DFT results

When rubidium indium diselenide (R3̄m) is calculated with PET-OMAD-S (machine-learned potential) (remark: doubtful), the mean lattice thermal conductivity at 300 K is 1.296 W/(m K), the lattice thermal conductivity across the c axis at 300 K is 1.383 W/(m K), the lattice thermal conductivity along the c axis at 300 K is 1.121 W/(m K) and the mean lattice thermal conductivity at 300 K with a single isotope of each element is 1.300 W/(m K).
Experiment gives unstrained BAs (F-43m) a thermal conductivity of 1500 W/(m K) (295 K, nanosecond TDTR). Experiment gives unstrained BAs (zincblende, F-43m) a thermal conductivity of 1300 W/(m K) (single crystal, 298 K, nearly defect-free). When cubic BAs (F-43m) (-1.5% biaxial strain in the (001) plane) is calculated with GGA-PBEsol, the mean lattice thermal conductivity at 300 K is 1208 W/(m K), the lattice thermal conductivity across the c axis at 300 K is 1195 W/(m K), the lattice thermal conductivity along the c axis at 300 K is 1234 W/(m K) and the mean lattice thermal conductivity at 300 K with a single isotope of each element is 1377 W/(m K).